Computed values

According to PBEsol, La2AgAl7 in P4mm has a mean atomic volume of 20.7 Å³/atom.

At the r²SCAN50 level, TeSe3O in P1 (ε_biax = -2% in the (010) plane) shows a mean atomic volume of 27.5 Å³/atom.

At the HISS level, CoSc2Mg2 in I4/mmm shows a mean atomic volume of 20.8 Å³/atom.

At the PET-OMat-S (machine-learned potential) level, Au10CoNi in I4/mmm (remark: not the ground state) shows a mean atomic volume of 16.8 Å³/atom.

At the PET-OMat-S (machine-learned potential) level, Ti4W2C5Si in P3m1 shows a mean atomic volume of 11.4 Å³/atom.

According to r2SCAN, ZnLaCsTe3 in Cmcm has a mean atomic volume of 39.7 Å³/atom. As measured, it has a volume of 37.97 Å³/atom (153 K, diffraction).

At the EAM (force field) level, TiCuAl2 in P4/mmm (remark: doubtful: it relaxed to a cell whose proportions differ from the given one's by over 8%) shows a mean atomic volume of 15.8 Å³/atom.

According to LDA, Pd2WTi3 in Cmmm (at 3 GPa) has a mean atomic volume of 14.7 Å³/atom.